DFT results

Formula & Space group & Case & Theory & Remark & Result & measured \\
\hline
ordered Hf$_{0.5}$Zr$_{0.5}$N & C2/m & - & PET-OMAD-S (machine-learned potential) & without LO-TO splitting & highest-frequency Γ mode without LO–TO splitting 549 cm-1 & - \\
Mg & R-3m & neutral Mg vacancy (site 1 of 2), 27-atom cell, from the pure elements & MACE-MPA-0 (machine-learned potential) & - & formation energy 0.83 eV & - \\
Zn$_{3}$Cd$_{3}$TeS$_{2}$Se$_{3}$ & P31m & neutral Cd vacancy (V$_\text{Cd}$), 36 atoms/cell & PBE0 & - & calculated maximum gap around the Fermi energy 1.323 eV; calculated E$_{gap}$ (HOMO-LUMO) 0.873 eV; largest local spin magnetic moment μ$_{spin}$ 0.368 Bohr magnetons & - \\
PdTe2 & Pa-3 & - & PET-OMat-S (machine-learned potential) & - & volume per atom 24.9 Å^3/atom & PdTe2 (P-3m1): volume = 23.90 Å³/atom (113 K, diffraction) \\
Be$_{2}$CaGe$_{2}$ & P4/nmm & - & DFT-PBE & - & N(E) within ~0.2 eV of E$_{F}$ 0.141 states/eV per atom & - \\
ordered Sr$_{0.5}$Ca$_{0.5}$H$_{2}$ & Pmn2$_{1}$ & - & DFT-PBE & - & volume per atom 13.4 Å^3/atom & - \\
NbW2 & I4/mmm & neutral Nb vacancy, 27-atom cell & vdW-DF2 & - & N(E) within ~0.4 eV of E$_{F}$ 0.655 states/eV per atom & - \\
RuBr$_{3}$ & P6$_{3}$/mcm & I at the Br position (I$_\text{Br}$), substituted fraction x = 1/18 & r2SCAN+rVV10 & - & N(E) within ~0.4 eV of E$_{F}$ 0.559 states/eV per atom & - \\
Al$_{2}$Cu$_{2}$Ag & R3m & - & vdW-DF-C09 & - & N(E) within ~0.4 eV of E$_{F}$ 0.315 states/eV per atom & - \\
AlIn$_{2}$P$_{3}$ & Cc & (010) surface, 12.2 Å slab & DFT-PBEsol & - & calculated band gap 1.16 eV & - \\
hexagonal TiZnO$_{3}$ & - & Bi at the Ti position (Bi$_\text{Ti}$), substituted fraction x = 1/8 & PW91 & - & total spin moment m$_{s}$ of the cell 0.971 Bohr magnetons; largest local spin magnetic moment μ$_{spin}$ 0.131 Bohr magnetons & - \\
Ga$_{3}$PAs$_{2}$ & Imm2 & (100) surface, 4.0 Å slab & PBE+D3 & - & ionization energy 5.37 eV & - \\
orthorhombic GeSe & - & - & SCAN & doubtful & hole conductivity effective mass (directional harmonic mean) 0.319 m0 & - \\
GaAl3As3Sb & Cm & (010) surface, 10.2 Å film & DFT-PBEsol & - & ionization energy 5.09 eV & - \\
SnCs$_{2}$I$_{3}$Cl$_{3}$ & Fmm2 & - & DFT-PBEsol & - & conduction-band effective mass 0.41 m0 & - \\
SnGeSi & P$\bar{3}$m1 & P at the Si position (P$_\text{Si}$), substituted fraction x = 1/8 & DFT-r2SCAN & doubtful: it includes the strain energy of another functional's geometry & ΔE$_{sub}$ 0.44 eV & - \\